Simulation summary

r2SCAN meta-GGA predicts that Cu substituting for Ni in HfNiP in P-6m2 (1 in 12) has a substitution energy of 1.0 eV.
mBEEF gives a (112̄0)-oriented SrLi₄As₂ surface in R3̄m (slab thickness = 10.9 Å) (remark: doubtful: it includes the strain energy of another functional's geometry) a surface energy of 0.8 J/m².
MACE-MPA-0 (machine-learned potential) gives NbTiGe in P6̄2m an elastic constant C44 of 122.6 GPa, a Poisson's ratio (Hill average) of 0.277, a longitudinal speed of sound in a polycrystal of 6.559 km/s, a transverse speed of sound in a polycrystal of 3.644 km/s and an elastic Debye temperature of 476.9 K.
DFT (PBEsol) predicts that Bi₄Au₃AgCs₈ in C2/m has an energy of formation of -0.4 eV per atom.
HSE06 hybrid DFT predicts that a (110)-oriented FeLiCs₂Cl₆ surface in Fm3̄m (slab thickness = 10.6 Å) (remark: not the ground state) has a calculated band gap of 2.4 eV.
SevenNet-l3i5 (machine-learned potential) predicts that NiCo₄Si₁₀ in I4/mmm has an elastic constant C44 of 54.43 GPa and a Poisson's ratio (Hill average) of 0.405.
DFT (PBEsol) predicts that a neutral Hg vacancy (VHg) (site 1 of 2) in Zn₂Hg₃Cd₃Se₈ in Cmm2 (32-site supercell, all Δμ = 0 relative to the elemental phases) has a defect formation energy of 2.2 eV.
r²SCAN-L gives RhIr₂Cr in Ama2 a net moment of 0.2 μB per atom.
HSE06 hybrid DFT gives the (010) surface of CeSi in Pnma (3.8 Å film) a net moment of 0.5 μB per atom.
r2SCAN meta-GGA predicts that Al₂CuAu₄Mg in R3̄m has a density of states within about 0.2 eV of the Fermi level of 0.254 states/eV per atom.
PET-OMat-S (machine-learned potential) gives an In substitutional on Au (InAu) (14-fold site) in SnAu₄Ca₃ in R3̄m (1/16 substitution) a substitution energy of 0.8 eV.
DFT (PBEsol) predicts that S substituting for P (site 1 of 4) in Ga2PAs in Pm (1 in 8) (remark: doubtful) has a substitution energy of 0.4 eV.
DFT (PBEsol) gives an Al substitutional on Mo (AlMo) (site 2 of 2) in β′-molybdenum trioxide (1/8 substitution) (remark: doubtful: the cell isn't fully relaxed) a net spin moment of the cell of 3 μB and a largest spin moment on one atom of 0.909 μB.
r2SCAN meta-GGA gives Ga₃Zn₇ in P1̄ a density of states within about 0.4 eV of the Fermi level of 0.231 states/eV per atom.
DFT (PBEsol) gives a (112̄0)-oriented lutetium oxyselenide surface in P6₃/mmc (slab thickness = 3.7 Å) an ionization potential of 5.8 eV.
r2SCAN meta-GGA gives Sn₃Mg₄ in Immm a lattice constant a of 3.296 Å, a lattice constant b of 4.331 Å and a lattice constant c of 22.80 Å.
r²SCAN+rVV10 gives a neutral Pb vacancy in Sr2TiPbO6 in P21/c (40-atom cell, from the pure elements) a defect formation energy of 7.9 eV.
r2SCAN meta-GGA gives a Si substitutional on Sn (SiSn) (5-fold site) in Sn₃AuPd₄Ba₂ in P4̄m2 (16.7% Si doping) a density of states within about 0.4 eV of the Fermi level of 0.488 states/eV per atom.
PBEsol+DMFT gives SnAgMn₂Se₄ in I4̄2m a largest lasting moment of a d shell in the paramagnet of 4.263 μB and a largest instantaneous moment of a d shell of 4.326 μB.
DFT (PBEsol) predicts that NbHfBa₂O₆ in Fm3̄m has a Poisson's ratio (Hill average) of 0.271, a longitudinal speed of sound in a polycrystal of 6.350 km/s, a transverse speed of sound in a polycrystal of 3.558 km/s and an elastic Debye temperature of 490.8 K.
Measurements on Bi1.5In0.5Se3 (alloy, R-3m) find a band gap of 0.6 eV (film, optical). HSE06+D3(BJ) gives a Hf substitutional on Bi (HfBi) (site 1 of 3) in InBi₃Se₆ in Cm (1/9 substitution) a calculated widest gap near the Fermi level of 0.974 eV and a calculated gap between filled and empty levels of 0.000 eV.
r2SCAN meta-GGA gives a (112̄0)-oriented GaTi₂C surface in R3̄m (slab thickness = 6.1 Å) a work function of 3.3 eV.
PBEsol+D3(BJ) gives a neutral Al vacancy (site 2 of 4) in Ga3Al4As2Sb5 in P1 (28-atom cell, from the pure elements) (remark: doubtful: it includes the strain energy of another functional's geometry) a defect formation energy of 2.5 eV.
vdW-DF3-opt2 gives SnCu₂Cl₆ in R3 a calculated widest gap near the Fermi level of 2.117 eV and a calculated gap between filled and empty levels of 0.729 eV.